First-principles data

formula & space group & system & method & result & measured \\
\hline
orthorhombic Sr$_{2}$HfO$_{4}$ & No. 55 & - & r²SCAN & magnetic moment per atom 0.00 μB per atom & - \\
orthorhombic ThRh$_{2}$B$_{2}$ & No. 70 & - & r²SCAN & volume 14.8 Å^3/atom & - \\
trigonal CsB$_{2}$O$_{3}$F & No. 143 & - & HSE06 & magnetic moment per atom 0.00 μB per atom & - \\
rhombohedral ThPt$_{5}$Ge & No. 148 & ISPIN = 1 & r²SCAN & theoretical density 17.06 g/cm^3; E$_{coh}$ 6.34 eV atom⁻¹; electronic density of states at the Fermi level N(E$_{F}$) 0.37 per eV per atom & - \\
tetragonal Ac$_{2}$MgSb$_{4}$ & No. 119 & - & r²SCAN+rVV10 & volume 32.7 Å^3/atom & - \\
monoclinic LiMnF$_{4}$ & No. 13 & - & r²SCAN+rVV10 & magnetic moment per atom 0.00 μB per atom & - \\
orthorhombic Li$_{6}$Cu$_{2}$Zn$_{3}$O$_{8}$ & No. 25 & - & r²SCAN & formation energy per atom -1.60 eV atom⁻¹ & - \\
Li8GeO6 & P63cm & - & r²SCAN & magnetic moment per atom 0.00 μB per atom & - \\
tetragonal CoPa$_{2}$O$_{6}$ & No. 139 & - & r²SCAN+U & volume 12.3 Å^3/atom & - \\
cubic Ni$_{3}$Be & No. 221 & - & r²SCAN & maximum on-site magnetic moment 0.53 Bohr magnetons; saturation magnetisation μ_0M_s 0.42 T; magnitude of the spin polarization at the Fermi level 56 %; magnetic energy difference ΔE = E$_{other}$ − E$_{FM}$ (lowest-energy other order) 43 meV per magnetic atom & - \\
orthorhombic chromic oxide & No. 71 & - & r²SCAN+U & calculated minimum direct band gap 2.19 eV & Cr2O3 (corundum, R-3c): smallest direct gap = 3.2 eV (film, 300 K, UV-Vis-IR absorption) \\
orthorhombic LuMn$_{2}$O$_{5}$ & No. 55 & - & r²SCAN+U & magnetic moment per atom 0.00 μB per atom & - \\
monoclinic cobalt(III) fluoride & No. 15 & - & r²SCAN+U & calculated minimum direct band gap 2.49 eV & - \\
rhombohedral chromium trifluoride & No. 167 & - & r²SCAN+U fit to orders, Monte Carlo & Néel point from a spin-model fit to magnetic orders 23 K & Néel temperature = 69.8 K (VF3 type, canted antiferromagnet) \\
ThMnCo4 & P-6m2 & - & r²SCAN & magnetic moment per atom 1.50 μB per atom & - \\
monoclinic CaMnTc2O6 & Pc & - & r²SCAN+U & calculated E$_{gap}$ 1.29 eV & - \\
tetragonal KTlTe$_{2}$ & No. 82 & - & r²SCAN+rVV10 & formation energy per atom -0.65 eV atom⁻¹ & - \\
cubic CoFe$_{2}$S$_{4}$ & No. 227 & - & PBE & formation energy per atom -0.41 eV atom⁻¹ & - \\
K4PbO4 & I-42m & - & HSE06 & calculated minimum direct band gap 3.17 eV & - \\
monoclinic ordered PbBr$_{1.25}$Cl$_{0.75}$ & No. 6 & - & G₀W₀@r²SCAN (with r²SCAN's spin-orbit coupling added) & calculated direct QP gap (G₀W₀+SOC) 4.33 eV; calculated E$_{g}$,dir − E$_{g}$ (G0W0+SOC) 0.06 eV & - \\
monoclinic gold(II) fluoride & No. 12 & - & HSE06 & calculated E$_{gap}$ 2.02 eV & - \\
NbN & P-62m & - & r²SCAN & shear modulus 178 GPa; tensile modulus 445 GPa & NbN (phase not stated): shear modulus = 156 GPa (isotropic average); NbN (ε, hexagonal, P63/mmc): Young's modulus = 480 GPa \\
trigonal ordered In$_{0.5}$Ga$_{0.5}$Te & No. 164 & - & DD-r²SCANH with spin-orbit coupling & lowest direct band-to-band transition energy minus band gap in DD-r2SCANH 0.05 eV & - \\
rhombohedral NbNi$_{2}$Be & No. 166 & - & r²SCAN & formation energy per atom -0.30 eV atom⁻¹ & - \\